compound; symmetry; system; theory; remark; result; experiment
SrRuO3 (SRO); No. 186; at 5 GPa; DFT (r2SCAN); -; volume per atom 12.8 Å3/atom; SrRuO3 (Pnma) at ambient pressure: volume = 12.08 Å³/atom (diffraction)
CsHS (cesium hydrosulfide); No. 11; with the lattice vectors of CsHSe; DFT (PBEsol); -; theoretical band gap E_g 2.94 eV; -
SrMgCoGa2; No. 123; non-spin-polarized; DFT (r2SCAN); doubtful: the average over energy may be far from the value at the Fermi level itself, and can even change the other way; density of states within about 0.4 eV of the Fermi energy 0.563 states/eV per atom; -
Co3Al2; No. 123; +1% (001) biaxial strain; DFT (PBEsol); -; magnetization M 0.38 Bohr magnetons per atom; -
PdNi2Cd; No. 123; -; DFT (r2SCAN); -; theoretical band gap E_g 0.00 eV; -
ZnV2O4; No. 141; at 6 GPa; hybrid DFT (HSE06); -; magnetization M 0.00 Bohr magnetons per atom; -
Cd2SO4; No. 13; -; rev-vdW-DF2; -; average electron effective mass 0.35 m_e; -
Sr2MnF6; No. 64; -; SevenNet-0 (machine-learned potential); -; volume per atom 15.8 Å3/atom; -
CH6F6N3As; R-3m; on the lattice of CH6F6N3P; HISS; -; theoretical band gap E_g 6.15 eV; -
Ni2AgCu6Sn3; Imm2; at 10 GPa; DFT (r2SCAN); -; volume per atom 13.3 Å3/atom; -
TaCo5; No. 12; -; PET-OMat-S (machine-learned potential); without LO-TO splitting; highest-frequency Γ mode without LO–TO splitting 242 1/cm; -
NiAuPd3Al; No. 187; -; LDA+SOC; -; theoretical band gap E_g 0.00 eV; -
M-carbon (C); C2/m; -; DFT (LDA); -; theoretical band gap E_g 3.53 eV; C (diamond): band gap = 5.5 eV (indirect, CVD diamond, EELS)
Zr2S3Se; No. 12; -; HSE06+D3(BJ); -; theoretical E_g^dir 1.394 eV; -
MgHf2Ni9; No. 123; (001) plane strained biaxially by +2.4%, remaining dimensions unchanged; DFT (r2SCAN); -; "mean NN distance 2.602 Å; smallest first-neighbour distance of nickel 2.585 Å; distance from nickel to the furthest atom in its first coordination sphere 2.657 Å"; -
AuCuSb; No. 216; -; optB88-vdW; -; lowest optical phonon frequency at Γ (imaginary shown as negative) 92.63 1/cm; -
anatase titanium dioxide; -; -1% (001) biaxial strain; PET-OMat-S (machine-learned potential); -; "E(ε) − E(0) 2.040 meV/atom; mean in-plane normal stress in the tension-positive convention -2.715 GPa"; -
Cu4AlGa2BS8; No. 5; (001) plane strained biaxially by -1.5%, remaining dimensions unchanged; DFT (r2SCAN); -; theoretical E_g^dir 1.978 eV; -
Ca2Co3Zn; No. 166; with the lattice vectors of Ca2Rh3Zn; DFT (LDA); -; theoretical band gap E_g 0.00 eV; -
Ag2Sn3SiAs6; No. 1; -; DFT (PBEsol); -; volume per atom 25.9 Å3/atom; -
Pd2CuSn; No. 225; -; DFT (r2SCAN); -; formation enthalpy -0.39 eV atom⁻¹; -
InNiF3; Pm-3m; -; PET-OMat-S (machine-learned potential); -; Θ_D (elastic) 346.1 K; -
SrO2 (strontium peroxide); No. 62; (001) plane strained biaxially by +1.6%, remaining dimensions unchanged; DFT (r2SCAN); -; "median optical transition energy 9.969 eV; mean in-plane normal stress in the tension-positive convention 2.641 GPa"; -
Co3Cd2; P4/mmm; -; SevenNet-0 (machine-learned potential); doubtful: it relaxed to a cell whose proportions differ from the given one's by over 8%; volume per atom 14.7 Å3/atom; -
Mn3SnGe2; P6/mmm; -; HSE03; -; magnetization M 1.40 Bohr magnetons per atom; -
LuHBrI; No. 164; P-3m1 chemical order, 15% hetero-pairs; DFT (LDA); doubtful: it includes the strain energy of another functional's geometry; formation enthalpy -1.60 eV atom⁻¹; -
CuAuSn; No. 139; -; HSE12s; -; density of states within about 0.2 eV of the Fermi energy 0.248 states/eV per atom; -
TiCoCuAl; F-43m; -; DFT (PBEsol); -; volume per atom 12.6 Å3/atom; -
HgSnSeTe; No. 38; with the lattice vectors of PbSnSeTe; DFT (LDA); -; "density of states within about 0.2 eV of the Fermi energy 0.526 states/eV per atom; average electron speed at the Fermi level 4.812 10⁵ m/s"; -
Ag8Pd; No. 164; -; DFT (r2SCAN); -; density of states within about 0.2 eV of the Fermi energy 0.282 states/eV per atom; -
TaAgGa2; No. 123; with the lattice vectors of TaCuGa2; DFT (r2SCAN); -; "elastic constant C13 163.1 GPa; elastic constant C33 316.1 GPa; elastic constant C44 87.82 GPa; Poisson's ratio (Voigt–Reuss–Hill average) 0.326; longitudinal wave velocity of the polycrystalline aggregate 5.343 km s⁻¹; aggregate shear-wave velocity V_S 2.714 km s⁻¹"; -
CoAsO4; P2/m; -; hybrid DFT (HSE06); -; theoretical E_g^dir 4.450 eV; -